rev-vdW-DF2 gives Co$_2$PCl [#160] a net magnetization of 0.4 Bohr magnetons per atom.
PBEsol gives cubic perovskite barium ruthenium trioxide (+0.75% shear strain between [110] and [001]) a net magnetization of 0.2 Bohr magnetons per atom. Measurements on unstrained BaRuO3 (3C cubic perovskite, Pm-3m) find a saturation moment per atom of 0.16 μB.